Calculated properties

r2SCAN run on orthorhombic Cs4Ge3S3 in Fmm2, 1.5 GPa finished: computed Eg = 0.00 eV
LDA run on hexagonal MoSeTe in P-6m2, (0001)-plane biaxial strain: -1% finished: computed Eg = 0.46 eV
SevenNet-0+D3(BJ) (machine-learned potential) run on tetragonal InLiO2 in P4/nmm finished: formation energy per atom = -1.72 eV atom⁻¹
r2SCAN run on orthorhombic BiLiO6W in Imma finished: electron band mass = 0.76 mₑ
rev-vdW-DF2 run on rock-salt ZrN in Fm-3m finished: atomic volume = 12.1 Å3/atom [observed: volume 11.99 Å³/atom (diffraction)]
SevenNet-0 (machine-learned potential) run on trigonal AsGaIn3N3 in P3m1, (11-20)-plane biaxial strain: -1% (remark: doubtful: it relaxed to a cell whose proportions differ from the given one's by over 8%) finished: atomic volume = 17.3 Å3/atom
PBEsol run on tetragonal HfO4Ti in P-4m2 (remark: doubtful: it includes the strain energy of another functional's geometry) finished: formation energy per atom = -3.45 eV atom⁻¹ [observed: HfO4Ti (orthorhombic alpha-PbO2 type, disordered, Pbcn): formation enthalpy -2034 kJ/mol (powder, 298 K, oxide-melt solution calorimetry with tabulated oxide enthalpies)]
PBEsol run on wurtzite GaN in P6_3mc, (0001)-plane biaxial strain: -1.5% finished: atomic volume = 11.1 Å3/atom [observed: unstrained GaN (P63mc): volume 11.52 Å³/atom (diffraction)]
PBEsol run on monoclinic Al2GaN6Sc3 in Cm, +3.38% [100]/[001] shear strain finished: computed minimum vertical band gap = 2.767 eV
PBEsol run on orthorhombic Si2TiZr in Pmc2_1 finished: length of lattice vector a = 3.700 Å, unit-cell edge length b = 5.139 Å, unit-cell parameter c = 6.740 Å, density = 5.060 g/cm³, avg. NN distance rNN = 2.529 Å, smallest first-neighbour distance of silicon = 2.420 Å
vdW-DF run on tetragonal Ba2O4Sn in I4/mmm finished: atomic volume = 17.9 Å3/atom [observed: volume 16.17 Å³/atom (diffraction)]
optB88-vdW run on tetragonal MgNb2O6 in P4_2/mnm (remark: doubtful: it includes the strain energy of another functional's geometry) finished: formation energy per atom = -3.04 eV atom⁻¹ [observed: MgNb2O6 (Pbcn): formation enthalpy -2576 kJ/mol (powder, DSC heat of reaction of MgO with Nb2O5)]
PBE run on tetragonal Ba3Ge2S2Sr3 in P-4m2 finished: density = 3.782 g/cm³, avg. NN distance rNN = 3.074 Å, length of lattice vector a = 5.745 Å, unit-cell parameter c = 11.76 Å, mean distance between the germanium site and the 12 closest atoms = 4.104 Å
PBE+D3 run on tetragonal BrClK2 in P4/mmm finished: computed minimum vertical band gap = 4.620 eV
PBE+D3(BJ) run on hexagonal Mo3S8Ta in P-6m2 finished: atomic volume = 17.6 Å3/atom
r2SCAN run on cubic Al2Y in Fd-3m finished: lowest zone-centre optic mode frequency (negative when imaginary) = 164.2 cm⁻¹
LAK run on tetragonal Co3MnPt2 in P4/mmm finished: magnetic moment = 1.63 μB/atom
PBEsol run on trigonal AlAs2Ga in P3m1, (0001)-plane biaxial strain: -0.8% finished: strain along the (0001) plane normal = 0.375 %
PBE run on hexagonal C2SiW in P6_3mc, (0001)-plane biaxial strain: -1.5% finished: lowest zone-centre optic mode frequency (negative when imaginary) = 50.30 cm⁻¹
r2SCAN run on Ag in Fm-3m finished: N(E) within ~0.2 eV of EF = 0.243 states/eV per atom, ⟨vF⟩ = 15.13 10⁵ m/s
revPBE run on tetragonal NV2 in I4_1/amd, +3.38% [110]/[001] shear strain finished: N(E) within ~0.2 eV of EF = 0.878 states/eV per atom
MACE-MPA-0 (machine-learned potential) run on Sr2HfTaO6 in C2/m finished: lowest zone-centre optic mode frequency (negative when imaginary) = 48.86 cm⁻¹
HSE06@PBE run on KRbFBr in Pmmm, at 2 GPa finished: computed Eg = 5.98 eV
PBE run on 3R-AlCuO2, (0001)-plane biaxial strain: -2.4% finished: length of lattice vector a = 2.813 Å, unit-cell parameter c = 17.25 Å, density = 5.166 g/cm³, avg. NN distance rNN = 1.891 Å, smallest first-neighbour distance of aluminum = 1.900 Å, largest Al–ligand distance in the first coordination shell = 1.900 Å [observed: unstrained AlCuO2 (rhombohedral, R-3m): a = 2.864, c = 16.95 Å, density 5.104 g/cm³ (X-ray)]